DFT results

Task: estimate the r2SCAN meta-GGA result for Sr substituting for Rb (6-fold site) in cubic rubidium rhodium hydride Rb₃RhH₆ (Fm3̄m) (1 in 12) (remark: doubtful).
Answer: total spin moment per cell 0.407 μB and max. atomic spin moment m_s 0.039 μB

Task: estimate the HISS result for the (112̄0) face of rhombohedral Ga₄BAs₃Sb₂ (R3m) (6.0 Å film).
Answer: EA 4.71 eV

Q: What does r2SCAN meta-GGA give for Cd substituting for Ta in trigonal tantalum nitride Ta₂N (P3̄1m) (1 in 18)?
A: The substitutional energy is 3.27 eV.

Q: What does HSE06 hybrid DFT give for Cd substituting for Ca in tetragonal strontium calcium rhodium germanide SrCaRh₂Ge₂ (P4mm) (1 in 4)?
A: The density of states within about 0.4 eV of the Fermi energy is 0.394 states/eV per atom.

Task: estimate the HSE06 hybrid DFT result for Y substituting for Hf in tetragonal hafnium copper silicide Hf₄CuSi (P4/mcc) (1 in 16).
Answer: density of states within about 0.4 eV of the Fermi energy 0.654 states/eV per atom

Task: estimate the DFT-LDA result for a neutral missing Al atom (12-fold site) in tetragonal Ca-Ga-Al compound Ca₂Ga₂Al₅ (P4/mmm) (36-atom cell).
Answer: density of states within about 0.4 eV of the Fermi energy 0.335 states/eV per atom

Q: What does r2SCAN meta-GGA give for a neutral missing Ag atom in triclinic silver manganese indium telluride AgMnInTe₃ (P1) (36-atom cell)?
A: The average outward displacement of the defect's nearest neighbors is -0.186 angstrom and the maximum host-atom displacement Δr_max is 0.243 angstrom.

Q: What does DFT-LDA give for NbMo3Co3 (P-6m2)?
A: The atomic volume is 13.0 Å^3/atom.

Experimentally, AgCl (Fm-3m) has a volume of 21.33 Å³/atom (diffraction).
Q: What does GGA-PBEsol give for rock-salt AgCl?
A: The atomic volume is 20.2 Å^3/atom.

Q: What does SOGGA give for a (001)-oriented slab of GeO₂ (about 10 Å thick)?
A: The ionization energy is 8.24 eV.

Task: estimate the GGA-PBEsol result for the (100) face of tetragonal Cd₅SSe₄ (I4̄m2) (4.3 Å film).
Answer: EA 3.85 eV

Q: What does r2SCAN+rVV10 give for trigonal Hf-Rh-Co-Al compound Hf₃RhCo₂Al₃ (P31m)?
A: The density of states within about 0.4 eV of the Fermi energy is 0.628 states/eV per atom.